orthorhombic Al2RhRu2Ti [Cmmm, No. 65], +1.2% [010] uniaxial strain by HSE06 -> computed electronic band gap 0.0 eV
tetragonal TaAsO5 [P4/n, No. 85] by rMS-RPBEl -> average volume per atom 13 A^3/atom
moganite (SiO2), under biaxial strain of -1.5% in the (100) plane by TM -> average volume per atom 12 A^3/atom; vs observed: unstrained SiO2 (C2/c): volume = 12.67 Å³/atom (298 K, diffraction)
ZrAuIn [P63/mmc] by PET-OMAD-S (machine-learned potential) (remark: without LO-TO splitting) -> maximum zone-center phonon frequency (no LO-TO splitting) 180 cm⁻¹
tetragonal Pt5V [P4/mmm, No. 123] by PBEsol -> softest optical mode frequency at q = 0 (negative if unstable) 51.46 cm⁻¹
trigonal NiSe2 [P-3m1, No. 164] by HSE12s -> computed electronic band gap 0.0 eV
tetragonal La2AsO2 [I4/mmm, No. 139] by SCAN+rVV10 -> average volume per atom 21 A^3/atom
monoclinic LuLaNSeF [C2/m, No. 12] by r²SCAN+SOC -> E_form -2.6 eV/atom
trigonal FeLiF6 [P312, No. 149], in the LiRuF6 lattice by GAM -> magnetic moment 0.4 Bohr magnetons per atom
orthorhombic Ru2MoNb3 [Cmmm, No. 65], under biaxial strain of +1.5% in the (001) plane by LAK -> computed electronic band gap 0.0 eV
ScNiAs [F-43m] by PBEsol (remark: without LO-TO splitting) -> maximum zone-center phonon frequency (no LO-TO splitting) 271 cm⁻¹
orthorhombic Cu2Y3 [Cmmm, No. 65] by r²SCAN+SOC -> average volume per atom 24 A^3/atom
rhombohedral Pb5Se4Te [R-3m, No. 166], external pressure of 8 GPa by HISS -> computed E_g^dir 0.468 eV
rhombohedral HgPb4S3Se2 [R3m, No. 160] by r2SCAN -> computed electronic band gap 0.8 eV
InAlN2 [R3m] by HSE06 -> computed electronic band gap 1.7 eV; vs observed: Al0.5In0.5N (alloy, wurtzite, P63mc): optical gap = 2.56 eV (film, sputtered on sapphire, degenerate n-type 10^20-10^21 cm-3, Burstein-Moss shifted)
Sc2CdGa [Fm-3m] by OFR2 -> D(E) averaged from about 0.2 eV below to about 0.2 eV above E_F 0.749 states/eV per atom, average electron speed at the Fermi level 2.922 10⁵ m/s
orthorhombic MoNb5 [Cmmm, No. 65] by HSE06 (remark: doubtful: it relaxed to a cell whose proportions differ from the given one's by over 8%) -> average volume per atom 17 A^3/atom
cubic AlY3N [Pm-3m, No. 221] by WC -> D(E) averaged from about 0.2 eV below to about 0.2 eV above E_F 0.401 states/eV per atom
monoclinic Al5CuRh2 [Pm, No. 6] by PBEsol -> average volume per atom 14 A^3/atom
alpha-As2Te3 [C2/m] by HSE06+D3(BJ) -> E_form 0.0 eV/atom; vs observed: formation enthalpy = -37.7 kJ/mol (monoclinic, 298.15 K)
cubic In5Al3Ni4 [P-43m, No. 215] by PBEsol -> E_form -0.2 eV/atom
tetragonal BiSeO [I4/mmm, No. 139], external pressure of 6 GPa by r2SCAN -> softest optical mode frequency at q = 0 (negative if unstable) 53.06 cm⁻¹
Ca2PtPd [Fm-3m] by PBEsol (remark: without LO-TO splitting) -> maximum zone-center phonon frequency (no LO-TO splitting) 227 cm⁻¹
tetragonal ZnRhSr [P4/nmm, No. 129] by PET-MAD-S 1.6 (machine-learned potential) (remark: without LO-TO splitting) -> maximum zone-center phonon frequency (no LO-TO splitting) 198 cm⁻¹
cubic RhLaTe [F-43m, No. 216], in the ScRhTe lattice by HSE06 -> computed electronic band gap 1.3 eV
tetragonal Cd2SeS [P-4m2, No. 115], 2/2 SL by AM05 -> computed electronic band gap 0.8 eV
Cd3Zn2S4Se [R3m], -1.5% uniaxial strain along [11-20] by Stillinger-Weber (force field) -> average volume per atom 23 A^3/atom
tetragonal AgCuB2S4 [I-4, No. 82] by LDA -> hole effective mass m_h* harmonically averaged over directions 0.712 m_0, enthalpy of mixing ΔH_mix from the I-42d end members CuBS2 and AgBS2 28.98 meV per atom, highest Gamma-point phonon wavenumber of the calculated cell 680.0 cm⁻¹
orthorhombic Ti3ZrN2 [Imma, No. 74], external pressure of 8 GPa by PBEsol -> average volume per atom 13 A^3/atom
orthorhombic Hg2ZnAu6Pt3 [Cmm2, No. 35], under biaxial strain of +1% in the (100) plane by r2SCAN -> softest optical mode frequency at q = 0 (negative if unstable) 34.25 cm⁻¹
rhombohedral Zn2AuBa [R3m, No. 160], in the BaCuZn2 lattice by r2SCAN -> phonon-limited basal-plane resistivity at room temperature 18.73 micro-ohm cm, phonon-limited resistivity along the c axis at room temperature 103.4 micro-ohm cm, e-ph coupling constant 0.661, conduction-electron mean free path at room temperature 5.563 nm
rhombohedral AlB3N3Sb [R3m, No. 160] by MACE-MPA-0 (machine-learned potential) (remark: without LO-TO splitting) -> maximum zone-center phonon frequency (no LO-TO splitting) 1135 cm⁻¹